{"formula": "B1 Ga1 Li2 O4", "sg": "No. 12", "xc": "GGA-PBEsol", "electron effective mass [electron masses]": 0.52}
{"formula": "Mo2 Re1 S8 Ta1", "sg": "No. 25", "xc": "r2SCAN+D3(BJ)", "electron effective mass [electron masses]": 0.68}
{"formula": "Hf1 S2 Se6 Sn3", "sg": "No. 156", "xc": "PBE+D3(BJ)", "elastic constant C33 [GPa]": 33.74, "elastic constant C44 [GPa]": 10.58, "Poisson's ratio (Hill average)": 0.243}
{"formula": "β-tin Si", "case": "+1.2% uniaxial deformation along [110]", "xc": "r²SCAN", "remark": "without LO-TO splitting", "highest zone-center phonon [cm⁻¹]": 313, "experiment": "unstrained Si (Fd-3m): highest zone-centre phonon = 520 cm⁻¹ (Raman scattering)"}
{"formula": "Al1 Ba2 O6 Ta1", "sg": "No. 225", "xc": "AM05", "remark": "without LO-TO splitting", "highest zone-center phonon [cm⁻¹]": 776}
{"formula": "GeSi7", "sg": "Amm2", "case": "+1% biaxial strain in the (100) plane", "xc": "rSCAN", "electron effective mass [electron masses]": 0.32}
{"formula": "Ba1 Bi1 Br1 O2", "sg": "No. 107", "case": "+2% uniaxial deformation along [110]", "xc": "GGA-PBEsol", "lattice constant a [Å]": 4.095, "lattice constant c [Å]": 13.42, "density [g/cm³]": 6.766, "mean distance to the nearest neighbour [Å]": 2.549, "shortest distance from Bi to its first shell of neighbours [Å]": 2.251, "longest distance from Bi to its first shell of neighbours [Å]": 2.251}
{"formula": "Mo1 N2 Nb1", "sg": "No. 164", "xc": "GGA-PBEsol", "density of states within about 0.2 eV of the Fermi level [states/eV per atom]": 0.387, "mean Fermi velocity [10⁵ m/s]": 6.086}
{"formula": "As1 In3 N1 Sb1", "sg": "No. 156", "xc": "r²SCAN", "volume [Å³ per atom]": 25.8}
{"formula": "Ga5 Mg1 P4", "sg": "No. 160", "xc": "SevenNet-0 (machine-learned potential)", "elastic constant C44 [GPa]": 2.80, "Poisson's ratio (Hill average)": 0.410}
{"formula": "zincblende GaAs", "sg": "No. 216", "case": "+3% uniaxial deformation along [110]", "xc": "RPBE", "remark": "without LO-TO splitting", "highest zone-center phonon [cm⁻¹]": 249, "experiment": "unstrained GaAs (F-43m): highest zone-centre phonon = 267.5 cm⁻¹ (zone-centre TO phonon)"}
{"formula": "Ag1 B1 Mg1 O3", "sg": "No. 194", "xc": "MACE-MPA-0 (machine-learned potential)", "lowest optical phonon at the zone centre (negative if imaginary) [cm⁻¹]": -147.2}